DFT results

Mo2ZrVSe8 (P-3m1)
functional: HSEsol
computed energy gap: 0.0 eV

Al2CO (P-6m2), at 6 GPa
functional: PBE0@PBE
computed energy gap: 3.8 eV

BaSiN2 (#160)
functional: HSE06@PBE
computed energy gap: 1.9 eV
experiment: BaSiN2 (Cmce): band gap 4.1 eV (powder, diffuse reflectance)

HfZrO4 (#7), (010)-plane biaxial strain: +0.5%
functional: r2SCAN
computed energy gap: 4.4 eV

Y2CoGa8 (#123), (110)-plane biaxial strain: +2.4%
functional: LDA
computed energy gap: 0.0 eV

Sr2ZnWO6 (#225), at p = 2 GPa
functional: HSE06@PBE
computed energy gap: 4.8 eV

Cs2LiLaCl6 (#123)
functional: r2SCAN0
computed energy gap: 5.9 eV

W2SSe3 (#187), P-6m2-type order, 15% pairs of dissimilar atoms
functional: GFN1-xTB (tight binding)
computed energy gap: 1.0 eV